compound & symmetry & theory & result & expt. \\
\hline
CaB3O4(OH)3 & P21/c & r2SCAN & volume 9 Å³/atom & volume 8.75 Å³/atom (diffraction) \\
orthorhombic LiNiPdO$_4$ & Imma, #74 & HSE06 & computed least direct gap 2.34 eV & - \\
BaNbF6 & R-3m & r2SCAN & nearest neighbours (Nb–F) 1.98 Å; nearest neighbours (Ba–F) 2.77 Å & - \\
hexagonal Y$_3$Ni$_2$AuIn$_3$ & P$\bar{6}$2m, #189 & r2SCAN & mean Bader basin volume (Y) 16.1 Å³; mean Bader basin volume (Ni) 22.2 Å³; mean Bader basin volume (Au) 25.3 Å³; mean Bader basin volume (In) 23.9 Å³ & - \\
rhombohedral Ni$_2$Rh$_2$Ir & R$\bar{3}$m, #166 & r2SCAN & electrons per atom (filled shells, Ni 3d) 8.7; band centre from the Fermi level (filled shells, Ni 3d) -2.20 eV; electrons per atom (filled shells, Rh 4d) 8.2; band centre from the Fermi level (filled shells, Rh 4d) -3.18 eV; electrons per atom (filled shells, Ir 5d) 7.8; band centre from the Fermi level (filled shells, Ir 5d) -3.93 eV & - \\
C22H24La2O16 & P-1 & r2SCAN & r2SCAN gap without the coupling 3.81 eV & - \\
monoclinic MnSb$_2$Se$_4$ & C2/m, #12 & r2SCAN+rVV10 & electron effective mass 0.36 m_e & - \\
monoclinic CH$_2$ClHgN$_5$ & P2$_1$/c, #14 & r2SCAN+rVV10 & energy above hull 268 meV/atom; cohesive energy 3.88 eV/atom; density 4.44 g/cm³; formation energy with spin-orbit coupling -0.038 eV/atom & - \\